## trigonal ZrGe2O6 in P-31m
r²SCAN results
volume: 10 Å^3/atom

## rhombohedral Ba4N2HCl in R-3m
HSE06 results
bulk modulus: 39 GPa

## BaHfP2O8 in C2/m, +0.75% uniaxial strain along [001]
HSE06 results
computed band gap Eg: 6.8 eV

## rhombohedral CsLi2As in R-3m
vdW-DF2 results
polycrystalline shear modulus in the Voigt-Reuss-Hill approximation: 11.51 GPa
isotropic Young's modulus in the Voigt–Reuss–Hill (VRH) scheme: 28.59 GPa
C11: 56.96 GPa
C12: 10.06 GPa
C13: 0.70 GPa

## TiCoPtAl in I-4m2
HSE06 results
formation energy: -0.8 eV per atom

## Pt4Se3S5 in Pm
r2SCAN+D3(BJ) results
remark: doubtful
average electron effective mass: 0.46 mₑ

## tetragonal Ag2ZnGa in I-4m2
r²SCAN results
remark: doubtful
ρλ along the c-axis: 14.07 10⁻¹⁶ Ω m²

## h-BN in P63/mmc, +2.4% biaxial strain in the (0001) plane
r2SCAN+rVV10 results
total energy per atom referenced to zero strain: 33.17 meV/atom
average of the two in-plane principal stresses (tension taken as positive): 24.36 GPa

## Sc2SbBi in P63/mmc, +1.5% biaxial strain in the (0001) plane
PBEsol results
wavenumber of the lowest-lying optical phonon at the Brillouin zone centre (negative if imaginary): 57.26 cm-1

## monoclinic Na2HgSiSSe3 in Cm
HSE06 results
average electron effective mass: 0.20 mₑ

## orthorhombic SrLaAuSTe2 in Cmcm, +0.8% biaxial strain in the (001) plane
PBEsol results
remark: doubtful
average electronic part of the relative permittivity: 10.22
directionally averaged long-wavelength refractive index: 3.198

## orthorhombic SrCaPb2O6 in Pmc21, on the lattice of SrCaTi2O6
PBEsol results
computed band gap Eg: 1.7 eV

## monoclinic CsVTe2 in C2/c
PBEsol results
net magnetization: 0.1 Bohr magnetons per atom

## monoclinic CuNiGe3O8 in Cm, -2.25% biaxial strain in the (100) plane, other dimensions held
BEEF-vdW results
net magnetization: 0.1 Bohr magnetons per atom

## tetragonal TaW5Rh2 in P-4m2
r²SCAN results
D(E) averaged from about 0.2 eV below to about 0.2 eV above EF: 1.016 states/eV per atom

## MgZrAuAg in F-43m
PBEsol results
bulk modulus: 118 GPa

## karrooite (magnesium dititanate) in Cmcm
mBEEF results
volume: 11 Å^3/atom
measured: volume 11.37 Å³/atom (diffraction)

## cubic palladium monogermanide (PdGe) in P213, at 10 GPa
r²SCAN results
volume: 15 Å^3/atom
measured: PdGe (Pnma) at ambient pressure: volume 15.75 Å³/atom (diffraction)

## GaCl2I in C2/m, at 4.5 GPa
LDA results
volume: 25 Å^3/atom

## cubic CuInGa4O8 in F-43m
PBEsol results
D(E) averaged from about 0.4 eV below to about 0.4 eV above EF: 0.488 states/eV per atom
polycrystalline shear modulus in the Voigt-Reuss-Hill approximation: 53.22 GPa
isotropic Young's modulus in the Voigt–Reuss–Hill (VRH) scheme: 144.9 GPa
C11: 225.7 GPa
C12: 147.8 GPa
C44: 65.62 GPa

## MgBr2 in P63mc
HSE06+D3(BJ) results
computed band gap Eg: 5.7 eV
measured: MgBr2 (P-3m1): band gap 8.2 eV

## tetragonal Pt2CdCu in P4mm
PET-OMAD-S (machine-learned potential) results
remark: without LO-TO splitting
maximum zone-center phonon frequency (no LO-TO splitting): 211 cm-1

## orthorhombic In3GaO6 in Cmc21, at 12 GPa
SCAN results
computed smallest direct gap: 1.509 eV

## tetragonal caesium niobate (CsNbO3) in P4mm
PBEsol results
directionally averaged long-wavelength refractive index: 2.079
extraordinary minus ordinary refractive index: -0.299

## orthorhombic Nb4Mo3Pt in Pmmm, +1.5% biaxial strain in the (001) plane
PBEsol results
D(E) averaged from about 0.2 eV below to about 0.2 eV above EF: 0.724 states/eV per atom
total energy per atom referenced to zero strain: 7.308 meV/atom
average of the two in-plane principal stresses (tension taken as positive): 4.712 GPa

## alpha-zinc pyrovanadate in C2/c, +1.5% shear strain between [010] and [100]
r²SCAN results
static k value: 9
measured: unstrained Zn2V2O7 (C2/c): static permittivity 9.67 (polycrystal, microwave dielectric measurement)

## tetragonal RbKCa2As2 in P4mm
TPSSh results
computed smallest direct gap: 2.178 eV

## tetragonal CaRh2GaGe in I4mm
r2SCAN+D3(BJ) results
formation energy: -0.8 eV per atom

## tetragonal BaMgSF2 in P4mm
HSE06 results
computed smallest direct gap: 4.477 eV

## ZrNi6Al in P4/mmm, +3% biaxial strain in the (110) plane
r²SCAN results
D(E) averaged from about 0.2 eV below to about 0.2 eV above EF: 0.740 states/eV per atom
total energy per atom referenced to zero strain: 22.11 meV/atom
average of the two in-plane principal stresses (tension taken as positive): 9.530 GPa

## rhombohedral Sn2MoSiO6 in R3
r2SCAN+rVV10 results
net magnetization: 0.2 Bohr magnetons per atom

## orthorhombic La2Pd2O3N in Fmmm
MACE-MPA-0 (machine-learned potential) results
polycrystalline shear modulus in the Voigt-Reuss-Hill approximation: 53.58 GPa
isotropic Young's modulus in the Voigt–Reuss–Hill (VRH) scheme: 141.9 GPa
Hill-averaged Poisson ratio: 0.325
speed of sound (longitudinal, polycrystalline): 5.094 km s⁻¹
transverse acoustic velocity vT in polycrystalline form: 2.596 km s⁻¹
Debye temperature from elastic wave velocities: 355.8 K